Calculated properties

AlGaInAs$_{3}$ in No. 156, shear strain of +5.4% between the [0001] and [11$\bar{2}$0] directions / HSE06@PBE / calculated minimum vertical band gap: 0.800 eV
AlGa$_{2}$As$_{3}$ in No. 44 / HSE06@PBE / calculated minimum vertical band gap: 1.378 eV
calcium zirconate (CaZrO$_{3}$) in No. 62 / rev-vdW-DF2 / calculated minimum vertical band gap: 4.093 eV
ordered InP$_{0.375}$As$_{0.625}$ in No. 6, ε$_{biax}$ = +2% in the (001) plane, all other strains zero / r2SCAN / calculated minimum vertical band gap: 0.157 eV
MoWSe$_{2}$Te$_{2}$ in No. 156 / HSE06 / calculated minimum vertical band gap: 1.634 eV
cubic perovskite PbSnO3 in Pm-3m / PW91+SOC / calculated minimum vertical band gap: 2.539 eV [experimental value: PbSnO3 (Fd-3m): band gap 2.8 eV (powder, UV-vis diffuse reflectance)]
Sr2ZrSnO6 in Fm-3m / HSEsol / calculated minimum vertical band gap: 5.727 eV
ScGe2SbS5, sheet, +1% biaxial strain in its plane / PBE / calculated minimum vertical band gap: 0.882 eV
sulfur (S) in No. 152, biaxially strained by +2.4% in the (11$\bar{2}$0) plane / PBE+D4 / calculated minimum vertical band gap: 1.579 eV
Ba$_{2}$PCl in No. 166, biaxially strained by -1.5% in the (10$\bar{1}$0) plane / AM05 / calculated minimum vertical band gap: 1.323 eV
Zn2Sn2P3As in C2, +1% biaxial strain in the (010) plane / HSE06@PBE / calculated minimum vertical band gap: 1.291 eV
Bi$_{2}$LaO$_{4}$Cl in No. 123, shear strain of +2.25% between the [110] and [001] directions / PBE0@PBE / calculated minimum vertical band gap: 3.420 eV [experimental value: unstrained Bi2LaO4Cl (P21/c): band gap 2.79 eV (powder, optical absorption edge)]